We ran r2SCAN+rVV10 on LuOCl in R-3m and found that its calculated least direct gap is 5.31 eV.
We ran HSE06 on cesium nitride (CsN₅) in I4cm and found that its calculated least direct gap is 7.39 eV, its density is 3.01 g/cm³ and its energy above competing phases is 91 meV/atom.
When monoclinic Li₃InCl₆ is calculated with PBEsol, the calculated least direct gap is 3.46 eV.
We ran r2SCANh on lithium scandium niobium oxide (LiSc₂NbO₆) in R3 and found that its calculated least direct gap is 5.46 eV and its density is 4.20 g/cm³.
We ran HSEsol on RbAg₂PS₄ in I4̄2m and found that its calculated least direct gap is 2.80 eV, its density is 4.23 g/cm³ and its energy above competing phases is -9 meV/atom.
When LiBF₄ in I4₁/amd is calculated with HSE06, the calculated least direct gap is 11.58 eV.
When Li₂CaGeO₄ in I4̄2m is calculated with HSE06, the calculated least direct gap is 6.22 eV, the density is 3.63 g/cm³ and the energy above competing phases is -5 meV/atom.
We ran HSE06 on barium mercury telluride (BaHgTe₂) in Pnma and found that its calculated least direct gap is 1.50 eV.
When barium magnesium telluride (BaMg₃Te₄) in Ama2 is calculated with HSE06, the calculated least direct gap is 3.10 eV.
When CrSCl in Pmmn is calculated with PBE, the calculated least direct gap is 0.47 eV.
When potassium lanthanum titanium oxide (K₂La₂Ti₃O₁₀) in I4/mmm is calculated with HSE06, the calculated least direct gap is 3.76 eV.
We ran HSE06 on BiScO₂Cl₂ in P4mm and found that its calculated least direct gap is 4.50 eV.
We ran HSE06 on LuCu2ScS4 in Pc and found that its calculated least direct gap is 2.29 eV.
We ran HSE06 on potassium silver copper oxide (K₂AgCuO₄) in Amm2 and found that its calculated least direct gap is 3.13 eV.
We ran HSE06 on cesium potassium gold oxide (Cs₂KAuO₂) in P4₂/mnm and found that its calculated least direct gap is 2.82 eV.
When cesium zinc iron oxide (Cs₂ZnFeO₄) in I4̄ is calculated with r2SCAN+rVV10, the calculated least direct gap is 0.74 eV.
We ran HSE06 on chromium fluoride (Cr₃F₈) in P1̄ and found that its calculated least direct gap is 3.54 eV and its density is 3.18 g/cm³.
We ran r2SCANh on strontium lutetium oxide (Sr₄Lu₆O₁₃) in P2₁/m and found that its calculated least direct gap is 4.17 eV, its density is 7.92 g/cm³ and its energy above competing phases is 53 meV/atom.
We ran HSE06 on K₃AuPb₄ intermetallic in Pmmn and found that its calculated least direct gap is 0.48 eV.
When calcium zinc phosphide (CaZn₂P₂) in P3̄m1 is calculated with HSEsol, the calculated least direct gap is 1.88 eV, the density is 4.14 g/cm³ and the energy above competing phases is -109 meV/atom.
When Sn₂P₂Se₆ in Pc is calculated with HSE06, the calculated least direct gap is 2.15 eV. Experimentally, it has a band gap of 2.0 eV (77 K).
We ran HSE06 on LiClO₃ in Pmn2₁ and found that its calculated least direct gap is 5.36 eV.
We ran r2SCAN+U on cesium nickel iron oxide (Cs₂NiFeO₄) in P1̄ and found that its calculated least direct gap is 1.12 eV.
When lutetium silver cadmium telluride (LuAgCdTe₃) in R3m is calculated with HSE06, the calculated least direct gap is 2.05 eV.
We ran HSE06 on lutetium indium oxide (LuInO₃) in R3c and found that its calculated least direct gap is 4.07 eV.
When TmLuO3 in R-3 is calculated with HSE06 (remark: 4f levels left out), the calculated least direct gap is 5.95 eV.
We ran r2SCAN+rVV10 on CrPS₃ in C2/m and found that its calculated least direct gap is 0.79 eV.
When iron fluoride (FeF₃) in Pnma is calculated with r2SCAN+U, the calculated least direct gap is 4.16 eV.
When rubidium copper antimonide (Rb₂CuSb) in Cmcm is calculated with HSE06, the calculated least direct gap is 1.79 eV.
We ran HSE06 on Tl₂SeO₃ in Cm and found that its calculated least direct gap is 3.95 eV.
When samarium indium fluoride (SmInF₆) in Imma is calculated with PBE (remark: 4f levels left out), the calculated least direct gap is 5.67 eV.
When barium yttrium copper telluride (BaYCuTe₃) in Cmcm is calculated with HSE06, the calculated least direct gap is 1.53 eV.